DFT results

formula; space group; case; method; remark; result; observed
Pb3Sn2Se4Te; R3m; +2.25% [0001]/[1-100] shear strain; HSE06; -; computed lowest direct bandgap 0.467 eV; -
ordered In0.5Ga0.5P0.5As0.5; P222_1; -; r2SCAN; -; "cell parameter a 5.766 Å; b-axis length 5.819 Å; lattice parameter c 5.761 Å; ρ_calc 4.990 g/cc; mean nearest-neighbour distance 2.457 Å"; -
MoPtAl2; P4/mmm; -; optB88-vdW; -; cell volume per atom 15.1 A^3/atom; -
ZnGeN2 (zinc germanium nitride); R-3m; -; SevenNet-l3i5 (machine-learned potential); without LO-TO splitting; highest phonon wavenumber at q = 0 (without LO–TO splitting) 549 cm⁻¹; ZnGeN2 (Pna21): highest zone-centre phonon 785.9 cm⁻¹ (single crystal, polarized micro-Raman)
ordered In0.25Al0.75Sb; P3m1; ε_biax = +1% in the (11-20) plane; PET-OMat-S (machine-learned potential); without LO-TO splitting; highest phonon wavenumber at q = 0 (without LO–TO splitting) 302 cm⁻¹; -
Mg3Cu2In; P4/mmm; ε_biax = +0.75% in the (001) plane; MS0; -; computed band gap Eg 0.00 eV; -
Li2O (lithium oxide); Pnma; +1% strain applied along the [010] axis; HSE06; -; computed band gap Eg 7.41 eV; unstrained Li2O (Fm-3m): band gap 8.0 eV (single crystal)
TiNb2C2; R-3m; -; r2SCAN; -; cell volume per atom 12.5 A^3/atom; -
MgIrCuGa; F-43m; -; RPA@r2SCAN; -; formation enthalpy -0.31 eV/atom; -
ordered Ta0.5Nb0.5Ru; Imma; -; HSE06; -; computed band gap Eg 0.00 eV; -
Cl (chlorine); Cmce; under 4 GPa; r2SCAN+D3(BJ); without LO-TO splitting; highest phonon wavenumber at q = 0 (without LO–TO splitting) 489 cm⁻¹; Cl (Cmce) at ambient pressure: highest zone-centre phonon 539 cm⁻¹ (Raman spectroscopy)
ordered In0.125Al0.875As0.625P0.375; R3m; -; PBEsol; -; cell volume per atom 22.5 A^3/atom; -
ordered Mo0.5W0.5Se3; C2/m; -; PBEsol; -; formation enthalpy -0.26 eV/atom; -
CuAu-type silver indium sulfide; -; -; PBEsol; -; cell volume per atom 23.8 A^3/atom; AgInS2 (R-3m): volume 19.76 Å³/atom (diffraction)
RbKNaAs; P6_3mc; -; r2SCAN; without LO-TO splitting; highest phonon wavenumber at q = 0 (without LO–TO splitting) 156 cm⁻¹; -
CdMn2SnO6; R3; -; PBEsol+DMFT; -; "maximum long-time d-shell magnetic moment in the paramagnetic phase 4.811 Bohr magnetons; instantaneous d-shell moment (maximum over sites) 4.830 Bohr magnetons"; -
Zr2AgAl; I4/mmm; keeping the Zr2ZnAl lattice; rev-vdW-DF2; -; "average DOS within approximately ±0.2 eV of the Fermi level 0.846 states/eV per atom; mean Fermi speed 4.064 10⁵ m/s"; -
NbPt; Amm2; +1% strain applied along the [001] axis; r2SCAN; without LO-TO splitting; highest phonon wavenumber at q = 0 (without LO–TO splitting) 208 cm⁻¹; -
ordered Al0.25Ga0.75SeF; P3m1; -; HSE06+D3(BJ); -; "elastic stiffness constant C33 36.22 GPa; elastic stiffness constant C44 11.37 GPa; νH 0.262"; -
CdPSe3; R-3; -; LDA; without LO-TO splitting; highest phonon wavenumber at q = 0 (without LO–TO splitting) 455 cm⁻¹; -
Al8CuIr3; P422; -; LDA; -; bulk modulus B0 132 GPa; -
Ti3In; I4/mmm; +1% strain applied along the [001] axis; r2SCAN; -; "average DOS within approximately ±0.2 eV of the Fermi level 0.801 states/eV per atom; mean Fermi speed 2.738 10⁵ m/s; E_strained − E_unstrained 0.670 meV atom⁻¹; uniaxial stress (tension positive) 1.217 GPa"; -
M-type LuTaO4; C2/c; -1.6% biaxial strain in the (001) plane; PBEsol; -; "lowest ω_opt(Γ) (< 0 if imaginary) 110.1 cm⁻¹; average electronic part of the relative permittivity 4.873; n∞ (orientational average) 2.208"; unstrained LuTaO4 (M'-type fergusonite, P2/a, P2/c): electronic permittivity 4.18 (ceramic, 300 K, infrared reflectivity fit)
ScRhCu4; F-43m; on the lattice of TiRhCu4; LDA; -; average DOS within approximately ±0.2 eV of the Fermi level 0.634 states/eV per atom; -